Experiment gives CaAuSn (Pnma) a volume of 23.54 Å³/atom (diffraction).
Q: What does r²SCAN give for CaAuSn (space group F-43m)?
A: The average volume per atom is 26.0 Å³ per atom.

Task: estimate the r²SCAN result for a random substitutional alloy of FeₓNi₁₋ₓB (x = 0.5) (space group Cmcm).
Answer: average volume per atom 8.0 Å³ per atom

Q: What does r2SCAN+rVV10 give for CeAg₂I₈ (space group C2/m)?
A: The average volume per atom is 41.6 Å³ per atom.

Q: What does r2SCAN+rVV10 give for VOSe (space group P3m1)?
A: The average volume per atom is 15.6 Å³ per atom.

Task: estimate the r2SCAN+U result for a random substitutional alloy of MoₓIr₁₋ₓO₂ (x = 0.25) (space group P4₂/mnm).
Answer: average volume per atom 10.8 Å³ per atom

Q: What does r²SCAN give for a random alloy of MgTa0.5Bi1.5O6 (space group P42/mnm)?
A: The average volume per atom is 12.4 Å³ per atom.

Task: estimate the r²SCAN result for a random substitutional alloy of Nb₃Si₀.₅Ga₁.₅ (space group P4/mbm).
Answer: average volume per atom 16.5 Å³ per atom

Task: estimate the r²SCAN result for a random substitutional alloy of Ca₂Sr₂IrO₆ (space group R3̄c).
Answer: average volume per atom 13.8 Å³ per atom

Task: estimate the r2SCAN+rVV10 result for a random substitutional alloy of GeₓSn₁₋ₓS (x = 0.625) (space group Pnma).
Answer: average volume per atom 22.5 Å³ per atom

Task: estimate the r²SCAN result for Rb₆PtSn (space group Amm2).
Answer: average volume per atom 67.1 Å³ per atom

Q: What does r²SCAN give for a random substitutional alloy of InLaO₃ (space group Ia3̄) (remark: The cell didn't keep the structure that is given, since its atoms moved up to 0.9 Å from their sites, so its values are those of a distorted form)?
A: The average volume per atom is 15.6 Å³ per atom.

Task: estimate the r2SCAN+rVV10 result for CdSnBr4 (space group C2/m).
Answer: average volume per atom 31.4 Å³ per atom

Task: estimate the r²SCAN result for Sr₂GdO₄ (space group Pbam).
Answer: average volume per atom 16.1 Å³ per atom

Q: What does r2SCAN+rVV10 give for a random alloy of Sn0.485Ti0.515Se2 (space group P-3m1)?
A: The average volume per atom is 24.5 Å³ per atom.

Task: estimate the r²SCAN result for a random substitutional alloy of Sr₂Ru₀.₇₃₃Rh₀.₂₆₇O₄ (space group I4/mmm).
Answer: average volume per atom 13.8 Å³ per atom

Task: estimate the r2SCAN+rVV10 result for AuSBr (space group P2₁/c).
Answer: average volume per atom 24.7 Å³ per atom

Task: estimate the r2SCAN+rVV10 result for a random substitutional alloy of PbₓCa₁₋ₓTe (x = 0.743) (space group Fm3̄m).
Answer: average volume per atom 33.8 Å³ per atom

Task: estimate the r²SCAN result for orthorhombic yttrium tungstate (space group Pbcn).
Answer: average volume per atom 21.1 Å³ per atom

Task: estimate the r2SCAN+rVV10 result for a random substitutional alloy of SnTe₁₋ₓSbₓ (x = 0.767) (space group Fm3̄m) (remark: The cell didn't keep the structure that is given, since the atoms of one kind of site moved 0.16 Å together and it was strained by 5%, so its values are those of a distorted form).
Answer: average volume per atom 29.9 Å³ per atom

Measurements on ZrGeO4 (I41/a) find a volume of 10.41 Å³/atom (diffraction).
Q: What does r²SCAN give for ZrGeO4 (space group I41/a)?
A: The average volume per atom is 10.5 Å³ per atom.

Task: estimate the r2SCAN+rVV10 result for Al₂Te₅ (space group C2/m).
Answer: average volume per atom 32.5 Å³ per atom

Q: What does r²SCAN give for a random substitutional alloy of Cu₃AsS₃.₅₈₃Se₀.₄₁₇ (space group I4̄2m)?
A: The average volume per atom is 18.4 Å³ per atom.

In the lab, YF3 (Pnma) shows a volume of 11.96 Å³/atom (diffraction).
Task: estimate the r²SCAN result for yttrium trifluoride (YF₃) (space group P3̄c1).
Answer: average volume per atom 11.5 Å³ per atom

Task: estimate the r2SCAN+rVV10 result for a random substitutional alloy of GaₓAl₁₋ₓSb (x = 0.489) (space group F4̄3m).
Answer: average volume per atom 28.8 Å³ per atom